Task: estimate the LDA result for hexagonal lanthanum oxide (P3̄m1).
Answer: isotropic shear modulus 48.8 GPa, isotropic Young's modulus 130 GPa, polycrystalline Poisson's ratio ν 0.336, elastic stiffness constant C11 233 GPa, elastic stiffness constant C12 141 GPa and elastic stiffness constant C13 94.4 GPa

Q: What does PBE0 give for MAX-phase Ti₂GeC?
A: The isotropic shear modulus is 121 GPa, the isotropic Young's modulus is 295 GPa, the polycrystalline Poisson's ratio ν is 0.220, the elastic stiffness constant C11 is 319 GPa, the elastic stiffness constant C12 is 90.2 GPa and the elastic stiffness constant C13 is 108 GPa.

Measurements on LaB6 (Pm-3m) find a Young's modulus of 393 GPa, a Poisson's ratio of 0.2, a C11 of 453.3 GPa (single crystal, 300 K, sound velocity) and a C12 of 18.2 GPa (single crystal, 300 K, sound velocity).
Task: estimate the rVV10 result for LaB6 (Pm-3m).
Answer: isotropic shear modulus 129 GPa, isotropic Young's modulus 311 GPa, polycrystalline Poisson's ratio ν 0.202, elastic stiffness constant C11 463 GPa, elastic stiffness constant C12 29.2 GPa and elastic stiffness constant C13 29.2 GPa

Task: estimate the BLYP result for tetragonal gadolinium vanadate (I4₁/amd).
Answer: isotropic shear modulus 44.5 GPa, isotropic Young's modulus 118 GPa, polycrystalline Poisson's ratio ν 0.326, elastic stiffness constant C11 199 GPa, elastic stiffness constant C12 36.9 GPa and elastic stiffness constant C13 75.0 GPa

In experiments on ZnGa2O4 (Fd-3m), the Young's modulus is 227 GPa (polycrystal).
Task: estimate the BEEF-vdW result for cubic spinel zinc gallate.
Answer: isotropic shear modulus 76.7 GPa, isotropic Young's modulus 199 GPa, polycrystalline Poisson's ratio ν 0.294, elastic stiffness constant C11 224 GPa, elastic stiffness constant C12 130 GPa and elastic stiffness constant C13 130 GPa

Q: What does vdW-DF3-opt2 give for calcite-type zinc carbonate?
A: The isotropic shear modulus is 54.9 GPa, the isotropic Young's modulus is 144 GPa, the polycrystalline Poisson's ratio ν is 0.312, the elastic stiffness constant C11 is 252 GPa, the elastic stiffness constant C12 is 112 GPa and the elastic stiffness constant C13 is 79.0 GPa.

In the lab, Cr (Im-3m) shows a shear modulus of 115.3 GPa (bcc), a Young's modulus of 268 GPa, a Poisson's ratio of 0.21 (bcc), a C11 of 350 GPa (bcc, single crystal, 298 K) and a C12 of 67.8 GPa (bcc, single crystal, 298 K, adiabatic).
Task: estimate the B3LYP result for α-chromium.
Answer: isotropic shear modulus 96.0 GPa, isotropic Young's modulus 212 GPa, polycrystalline Poisson's ratio ν 0.105, elastic stiffness constant C11 232 GPa, elastic stiffness constant C12 18.0 GPa and elastic stiffness constant C13 18.0 GPa

Q: What does revPBE give for Nb₂CAs MAX phase?
A: The isotropic shear modulus is 118 GPa, the isotropic Young's modulus is 295 GPa, the polycrystalline Poisson's ratio ν is 0.253, the elastic stiffness constant C11 is 321 GPa, the elastic stiffness constant C12 is 107 GPa and the elastic stiffness constant C13 is 153 GPa.

In the lab, TiB2 (P6/mmm) shows a shear modulus of 263 GPa (isotropic average), a Young's modulus of 551 GPa (298 K), a Poisson's ratio of 0.11 (ceramic, hot pressed), a C11 of 690 GPa (single crystal), a C12 of 48 GPa (single crystal, dynamic resonance) and a C13 of 93 GPa (single crystal, dynamic resonance).
Q: What does rVV10 give for AlB2-type TiB2 (P6/mmm)?
A: The isotropic shear modulus is 252 GPa, the isotropic Young's modulus is 567 GPa, the polycrystalline Poisson's ratio ν is 0.124, the elastic stiffness constant C11 is 642 GPa, the elastic stiffness constant C12 is 68.8 GPa and the elastic stiffness constant C13 is 107 GPa.

Task: estimate the r2SCAN0 result for sylvanite AgAuTe₄.
Answer: isotropic shear modulus 18.5 GPa, isotropic Young's modulus 46.6 GPa, polycrystalline Poisson's ratio ν 0.259, elastic stiffness constant C11 62.2 GPa, elastic stiffness constant C12 24.1 GPa and elastic stiffness constant C13 22.5 GPa

Q: What does LAK give for brownmillerite Sr₂Co₂O₅ (Ima2)?
A: The isotropic shear modulus is 49.3 GPa, the isotropic Young's modulus is 128 GPa, the polycrystalline Poisson's ratio ν is 0.293, the elastic stiffness constant C11 is 160 GPa, the elastic stiffness constant C12 is 81.6 GPa and the elastic stiffness constant C13 is 70.0 GPa.

Task: estimate the vdW-DF3-opt2 result for tetragonal BaFeSi₄O₁₀ (P4/ncc).
Answer: isotropic shear modulus 25.9 GPa, isotropic Young's modulus 70.6 GPa, polycrystalline Poisson's ratio ν 0.363, elastic stiffness constant C11 144 GPa, elastic stiffness constant C12 95.1 GPa and elastic stiffness constant C13 60.5 GPa